Computed values

DFT-PBE gives NbN (P63mc) a volume of 13 Å³/atom. As measured, NbN (Fm-3m) has a volume of 10.57 Å³/atom (diffraction).
DFT (r2SCAN) predicts that LiZn2O3 (C2/c) has a volume of 9 Å³/atom.
DFT-PBEsol predicts that the lead silicide PbSi (I-4m2) has a volume of 23 Å³/atom.
DFT (r2SCAN) predicts that HfTa4W2C7 (R3m) (-0.75% biaxial strain in the (0001) plane) has a volume of 11 Å³/atom.
DFT (r2SCAN) predicts that LuYSi2O7 (C2) has a volume of 13 Å³/atom.
revPBE predicts that the ruthenium palladium nickel silicide RuPd2Ni3Si3 (Amm2) (+3% biaxial strain in the (001) plane) has a volume of 13 Å³/atom.
DFT-PBEsol gives the potassium mercury arsenide K2HgAs (P63/mmc) (+2% biaxial strain in the (10-10) plane) a volume of 31 Å³/atom.
PET-MAD-S 1.6 (machine-learned potential) gives the hafnium zirconium niobium oxide HfZr2NbO8 (Pmm2) (+3% uniaxial strain along [100]) a volume of 11 Å³/atom.